1. GaAl4As4Sb [No. 44], -1.5% biaxial strain in the (001) plane: r2SCAN calculated min. direct gap 1.324 eV
2. Li4UO5 [No. 87], +2.25% biaxial strain in the (001) plane, other dimensions held: HSE06 calculated min. direct gap 4.239 eV, E_strain 4.535 meV atom⁻¹, direction-averaged in-plane stress σip (positive for tension) 2.804 GPa
3. Cs2Li4Ac2BiSb3 [No. 8]: HSE06 calculated min. direct gap 1.266 eV
4. BaLa2Nb2O9 [I4/mmm], +0.5% uniaxial strain along [100]: r2SCAN calculated min. direct gap 2.076 eV
5. ThOI2 [No. 160]: MS0 calculated min. direct gap 1.880 eV
6. cyclododecasulfur (elemental sulfur), +2.4% biaxial strain in the (010) plane: HSE06+D3(BJ) calculated min. direct gap 3.392 eV
7. Lu3AlO6 [No. 146], at 9 GPa: mBJ calculated min. direct gap 6.434 eV
8. Ba2PbS3 [No. 164]: TASK calculated min. direct gap 3.269 eV
9. In2ScAl5N8 [No. 8]: evGW0@r²SCAN calculated min. direct gap 3.557 eV
10. Mg2ZnHgSe4 [Cm], -1% uniaxial strain along [100]: HSE06 calculated min. direct gap 2.014 eV, E_strain 0.549 meV atom⁻¹, uniaxial tensile stress (negative in compression) -0.659 GPa
11. Mg2PbHg4Se7 [No. 160], at 2 GPa: HSE06 calculated min. direct gap 0.755 eV
12. RbMgAgTe2 [No. 67]: HSE06 calculated min. direct gap 2.944 eV
13. Pb2CdSnTe4 [No. 166]: HSE06 calculated min. direct gap 0.909 eV, reciprocal of the direction-averaged inverse hole effective mass 0.228 m_e
14. beta-TeO2 [Pbca], -3% biaxial strain in the (001) plane: HSE06+D3 calculated min. direct gap 3.343 eV, E_strain 8.309 meV atom⁻¹, direction-averaged in-plane stress σip (positive for tension) -2.737 GPa [experiment: unstrained TeO2 (Pbca): optical gap 3.7 eV (optical absorption)]
15. C7H7NO3S [No. 2]: SCAN0 calculated min. direct gap 3.961 eV
16. Ga3AlN3P [R3m], -0.5% biaxial strain in the (0001) plane: HSE06 calculated min. direct gap 0.905 eV, E_strain 0.799 meV atom⁻¹, direction-averaged in-plane stress σip (positive for tension) -1.702 GPa
17. PbCd3S4 [No. 6]: TM (remark: doubtful: it relaxed to a cell whose proportions differ from the given one's by over 8%) calculated min. direct gap 1.843 eV
18. ScAgSe2 [P3m1], on the lattice of ScAgS2: DD-RSH-CAM+SOC calculated min. direct gap 2.412 eV
19. cadmium(II) telluride: GLLB-SC calculated min. direct gap 1.326 eV [experiment: band gap 1.56 eV (zincblende, 300 K)]
20. C31H19N3 [Cc], -1.5% biaxial strain in the (001) plane, other dimensions held: CAM-B3LYP calculated min. direct gap 5.952 eV
21. Li2Lu2Pd2SnSi [R3m]: HSE06 calculated min. direct gap 1.089 eV, reciprocal of the direction-averaged inverse hole effective mass 0.192 m_e
22. ScIn3C3 [No. 194]: evGW0@r²SCAN calculated min. direct gap 1.012 eV
23. ZrSiS4 [I41/a]: PBEsol calculated min. direct gap 0.987 eV
24. Al6TeO12 [R-3]: PBEsol calculated min. direct gap 3.417 eV